First-principles data

At the DFT (PBEsol) level, cubic Se (space group Pm-3m, cubic) shows a density of 6.061 g/cm3, a ⟨dNN⟩ of 2.786 angstrom and a mean nearest-neighbour (NN) distance of selenium for a coordination number of 6 of 2.787 angstrom. In the lab, Se (hexagonal, P3121) shows a density of 4.8 g/cm³ (300 K).
According to r2SCAN meta-GGA, triclinic TaNbMo2As8 (space group P1, triclinic) has a density of 8.379 g/cm3, a ⟨dNN⟩ of 2.587 angstrom, an a of 4.910 angstrom, a unit cell dimension b of 6.758 angstrom, a cell length c of 7.032 angstrom and a mean nearest-neighbour (NN) distance of niobium for a coordination number of 11 of 2.845 angstrom.
According to DFT (PBE), triclinic ZrGeSi4N8 (space group P1, triclinic) has a density of 4.205 g/cm3, a ⟨dNN⟩ of 1.770 angstrom, an a of 5.804 angstrom, a unit cell dimension b of 5.843 angstrom, a cell length c of 5.857 angstrom and a mean nearest-neighbour (NN) distance of germanium for a coordination number of 4 of 1.872 angstrom.
At the DFT (PBEsol) level, hexagonal Ca6Ag6As5P (space group P-6, hexagonal) shows a density of 5.855 g/cm3, a ⟨dNN⟩ of 2.773 angstrom, an a of 7.073 angstrom, a cell length c of 8.465 angstrom, a mean nearest-neighbour (NN) distance of phosphorus for a coordination number of 9 of 2.865 angstrom and a mean nearest-neighbour (NN) distance of arsenic for a coordination number of 9 of 2.875 angstrom.
According to DFT (PBEsol), α-quartz GeO2 (space group P3221) has a density of 4.252 g/cm3, an a of 4.987 angstrom and a cell length c of 5.691 angstrom. When it is measured, the density is 4.25 g/cm³ (hexagonal, 298 K) and a = 4.987, c = 5.652 Å (alpha-quartz type, 300 K, diffraction).
At the r2SCAN meta-GGA level, Hf2Sn2TeS3Se4 (space group P1) shows a density of 4.825 g/cm3, a ⟨dNN⟩ of 2.468 angstrom, an a of 6.779 angstrom, a unit cell dimension b of 6.896 angstrom, a cell length c of 8.562 angstrom and a mean nearest-neighbour (NN) distance of sulfur for a coordination number of 2 of 2.406 angstrom.
At the DFT (PBE) level, hexagonal MgAl7 (space group P-6m2, hexagonal) shows a density of 2.562 g/cm3, a ⟨dNN⟩ of 2.853 angstrom, an a of 5.758 angstrom, a cell length c of 4.812 angstrom, a mean nearest-neighbour (NN) distance of magnesium for a coordination number of 12 of 2.911 angstrom and a mean nearest-neighbour (NN) distance of aluminum for a coordination number of 12 of 2.900 angstrom.
At the DFT (PBEsol) level, AlGaP2 (space group Cm) shows a density of 3.246 g/cm3, a ⟨dNN⟩ of 2.359 angstrom, an a of 16.79 angstrom, a unit cell dimension b of 3.860 angstrom, a cell length c of 7.720 angstrom and an interaxial angle β in the conventional cell of 103.3 deg.
According to DFT (PBEsol), monoclinic HfSi2N4 (space group Pm, monoclinic) has a density of 5.642 g/cm3, a ⟨dNN⟩ of 1.777 angstrom, a unit cell dimension b of 3.057 angstrom, a cell length c of 7.897 angstrom, an interaxial angle β in the conventional cell of 115.0 deg and a mean nearest-neighbour (NN) distance of hafnium for a coordination number of 4 of 2.008 angstrom.
According to DFT (PBEsol), monoclinic YSc2Al2N5 (space group C2/m, monoclinic) has a density of 4.672 g/cm3, a ⟨dNN⟩ of 2.128 angstrom, an a of 10.28 angstrom, a unit cell dimension b of 3.090 angstrom, a cell length c of 7.667 angstrom and an interaxial angle β in the conventional cell of 117.9 deg.
At the DFT (PBEsol) level, cubic ordered Li2Se0.75S0.25 (space group Pm-3m, cubic) shows a density of 2.658 g/cm3, a ⟨dNN⟩ of 2.513 angstrom, an a of 5.874 angstrom, a mean nearest-neighbour (NN) distance of selenium for a coordination number of 8 of 2.559 angstrom and a mean nearest-neighbour (NN) distance of sulfur for a coordination number of 8 of 2.498 angstrom.
At the DFT (PBEsol) level, monoclinic Al5AsSbP3 (space group Pm, monoclinic) shows a density of 3.129 g/cm3, a ⟨dNN⟩ of 2.407 angstrom, an a of 6.911 angstrom, a unit cell dimension b of 4.002 angstrom, a cell length c of 16.45 angstrom and an interaxial angle β in the conventional cell of 98.00 deg.